Crystal & Space group & Case & Functional & Remark & Result & experiment \\
\hline
SnPb2SiO8 & Cmmm & - & r²SCAN & - & bulk modulus 190 GPa & - \\
Sn₂Ge₃ & R3̄m, no. 166 & - & PBEsol & - & formation energy 0.06 eV/atom & - \\
CaSrO₂ & P4/nmm, no. 129 & SL with (m, n) = (2, 2) & PBEsol & - & bulk modulus 104 GPa & - \\
Y₂CaS₃O & Cm, no. 8 & - & vdW-DF2 & - & hole mass (harmonic mean over directions) 1.071 m_e & - \\
AuIn₃O₆ & P1̄, no. 2 & - & r²SCAN & - & mean electronic relative permittivity 5.437; long-wavelength refractive index (mean over directions) 2.332 & - \\
Ca2PdCu & Fm-3m & - & OFR2 & - & formation energy -0.31 eV/atom & - \\
Tl₂ICl & Amm2, no. 38 & ε_biax = -1% in the (001) plane & LDA & without LO-TO splitting & highest zone-center phonon 106 cm-1 & - \\
PtTa₅ & C2/m, no. 12 & ε_biax = -0.75% in the (100) plane & PBEsol & - & volume 17.0 Å³/atom & - \\
SnSc₄C₂Sb & P6̄m2, no. 187 & - & HSE06 & - & formation energy -0.86 eV/atom & - \\
Sr2TlIO6 & R3 & - & MACE-MPA-0 (machine-learned potential) & - & bulk modulus 70 GPa & - \\
half-Heusler IrTiSb & - & -1.2% strain applied along the [110] axis & PBEsol & - & volume 18.9 Å³/atom & - \\
CdAgCuGeS₂Te₂ & C2, no. 5 & constrained to the CuAgCdSiS₂Te₂ lattice & GW (G0W0@HSE06) & - & theoretical smallest direct gap 0.855 eV & - \\
In₄PNSb₂ & Amm2, no. 38 & - & PET-MAD-S 1.6 (machine-learned potential) & - & bulk modulus 59 GPa & - \\
MgLa2SiO6 & I4/m & +1.2% biaxial strain in the (001) plane & LDA & - & theoretical smallest direct gap 3.624 eV & - \\
magnesium hexafluoroantimonate (MgSb₂F₁₂) & P1̄, no. 2 & - & PET-MAD-S 1.6+D3(BJ) (machine-learned potential) & - & volume 12.9 Å³/atom & - \\
zirconium trisulfide (ZrS₃) & P2₁/m, no. 11 & +0.75% strain applied along the [100] axis & LC-ωPBE & - & theoretical band gap 6.88 eV & unstrained ZrS3 (P21/m): optical gap 2.0 eV (rounded literature value) \\